Task: estimate the r²SCAN result for the Ti4N3(100) surface (space group I4/mmm, tetragonal).
Answer: work function φ 2.96 eV

Task: estimate the r²SCAN+rVV10 result for Bi2PbSr (space group P4/mmm, tetragonal).
Answer: density 9.37 g/cm³, decomposition energy ΔEd (compound minus competing phases) 38 meV atom⁻¹, E_coh 3.04 eV per atom and N(EF) 0.58 per eV per atom

Q: What does r²SCAN give for SnNiY (space group Pnma, orthorhombic)?
A: The formation energy per atom is -0.71 eV per atom.

Task: estimate the HSE06 result for SnNiF8 (space group P-1, triclinic).
Answer: computed direct band gap 3.40 eV and computed Eg^SOC 3.40 eV

Q: What does HSE06 give for Sb2Te2S (space group R-3m)?
A: The computed band gap is 0.50 eV.

Task: estimate the r²SCAN+rVV10 result for ordered CdTe0.5S0.5 (space group Pna21, orthorhombic).
Answer: density 5.42 g/cm³ and E_coh 2.68 eV per atom

Task: estimate the r²SCAN result for RhCdO3 (space group R-3, rhombohedral).
Answer: net magnetic moment μ 0.19 μB/atom

Task: estimate the r²SCAN result for TaCuO3 (space group R-3c, rhombohedral).
Answer: formation energy per atom -2.23 eV per atom

Q: What does r²SCAN give for the TaTi2O2N(20-1) surface (space group C2/m, monoclinic)?
A: The γ_surf is 1.59 J m-2.

Q: What does r²SCAN+rVV10 give for InZn8LiSe7S3 (space group P2/m, monoclinic)?
A: The formation energy per atom is -0.87 eV per atom.

Q: What does r²SCAN give for Co16Si7BP8 (space group P1, triclinic) (slab: large) (remark: −1.35 eV on another face)?
A: The DFT-r2SCAN H2O adsorption energy is -0.88 eV.

Q: What does r²SCAN give for Ti2HfPdS6 (space group R-3, rhombohedral)?
A: The mean atomic volume is 19.0 Å³ per atom.

Q: What does r²SCAN give for Ta21O25 (space group Cmmm, orthorhombic)?
A: The mean atomic volume is 13.8 Å³ per atom.

Task: estimate the r²SCAN+rVV10 result for Bi8Ni6Sc6Y3CaK3Se3 (space group P3m1, trigonal).
Answer: formation energy per atom -0.98 eV per atom

Q: What does r²SCAN give for Hg3Hf5N3 (space group P63mc, hexagonal)?
A: The compression modulus is 160 GPa.

Q: What does r²SCAN give for the HfBa3O5(301) surface (space group I4/mcm, tetragonal) (remark: may be polar)?
A: The γ_surf is 0.63 J m-2.

Q: What does r²SCAN+rVV10 give for ordered W0.5Mo0.5O3 (space group P21/m, monoclinic)?
A: The density is 6.35 g/cm³, the decomposition energy ΔEd (compound minus competing phases) is 51 meV atom⁻¹ and the E_coh is 6.10 eV per atom.

Q: What does r²SCAN give for the (112) surface of Ga2GeS (space group P-4m2)?
A: The ionization energy is 5.11 eV.

Task: estimate the r²SCAN result for Ir5FeTh2B2 (space group P4/mbm, tetragonal).
Answer: shear modulus G 67 GPa and Young's modulus E 182 GPa

Q: What does r²SCAN give for CeSi (space group Cmcm)?
A: The mean atomic volume is 24.2 Å³ per atom.
Experiment gives CeSi (Pnma) a volume of 24.42 Å³/atom (diffraction).

Task: estimate the r²SCAN result for ZrCs2O3 (space group Cmcm, orthorhombic).
Answer: shear modulus G 20 GPa and Young's modulus E 52 GPa

Task: estimate the r²SCAN result for UReB4 (space group Pmmm).
Answer: shear modulus G 154 GPa and Young's modulus E 376 GPa

Task: estimate the r²SCAN+rVV10 result for SnMgSe3 (space group Fddd, orthorhombic).
Answer: formation energy per atom -0.81 eV per atom

Q: What does PBEsol give for the Os2Re6HfScHo2(0001) surface (space group P3m1, trigonal)?
A: The γ_surf is 2.62 J m-2.

Task: estimate the r²SCAN+rVV10 result for Sb9Te (space group R-3m, rhombohedral).
Answer: net magnetic moment μ 0.00 μB/atom

Q: What does r²SCAN+rVV10 give for BaCa4Te5 (space group P63/mmc)?
A: The net magnetic moment μ is 0.00 μB/atom.

Task: estimate the r²SCAN+rVV10 result for B7O2N5F2 (space group P21, monoclinic).
Answer: shear modulus G 26 GPa and Young's modulus E 67 GPa

Q: What does r²SCAN give for the dilute limit of Cu doping in MoW2Ta (space group Fm-3m, cubic)?
A: The Cu solution enthalpy is 1.53 eV, the copper solution energy E_sol at saturation is 1.53 eV, the change in crystal volume on incorporating a single copper impurity is -2.4 Å^3 and the ΔH_sol(saturation) − ΔH_sol(elemental reference) is 0.00 eV.

Task: estimate the r²SCAN+rVV10, against HSE06's band edges result for a Cd atom occupying an In lattice site in In2SCl4 (space group P-1, triclinic).
Answer: energy of the defect's acceptor level (E_VBM = 0) 1.19 eV, depth of the deepest CTL from the closest band edge 1.19 eV, photon energy at the acceptor emission maximum 1.46 eV and classical capture barrier height in the configuration coordinate diagram 0.59 eV

Task: estimate the r²SCAN+U, scaled to measurement result for CaSiTeO6 (space group P312).
Answer: Mn²⁺ emission energy (r2SCAN+U) 2.40 eV

Q: What does r²SCAN give for V2TeO7 (space group P212121)?
A: The shear modulus G is 12 GPa and the Young's modulus E is 31 GPa.

Q: What does r²SCAN give for the PbLi2O2(011) surface (space group P-1, triclinic)?
A: The γ_surf is 0.36 J m-2.